Simulation summary

Task: estimate the MACE-MPA-0+D3(BJ) (machine-learned potential) result for Zn$_{4}$GeSi$_{3}$Sb$_{8}$ in #81.
Answer: elastic constant C44 26.91 GPa, Poisson's ratio (Hill average) 0.360, longitudinal speed of sound in a polycrystal 3.945 km/s, transverse speed of sound in a polycrystal 1.844 km/s and elastic Debye temperature 204.8 K

Q: What does SevenNet-l3i5 (machine-learned potential) give for Cr$_{6}$RuPdN$_{2}$ in #123?
A: The elastic constant C44 is 43.93 GPa.

Q: What does PET-MAD-S 1.6 (machine-learned potential) give for ZnTiCl$_{6}$ in #148?
A: The elastic constant C44 is 21.33 GPa, the Poisson's ratio (Hill average) is 0.232, the longitudinal speed of sound in a polycrystal is 4.462 km/s, the transverse speed of sound in a polycrystal is 2.635 km/s and the elastic Debye temperature is 310.8 K.

In the lab, ZrAl3 (I4/mmm) shows a Poisson's ratio of 0.19 (single crystal) and a Debye temperature of 577 K (single crystal, 295 K, from elastic constants, ultrasonic velocities).
Q: What does DFT (PBEsol) give for L12 ZrAl$_{3}$?
A: The elastic constant C44 is 80.34 GPa, the Poisson's ratio (Hill average) is 0.233, the longitudinal speed of sound in a polycrystal is 6.962 km/s, the transverse speed of sound in a polycrystal is 4.109 km/s and the elastic Debye temperature is 528.4 K.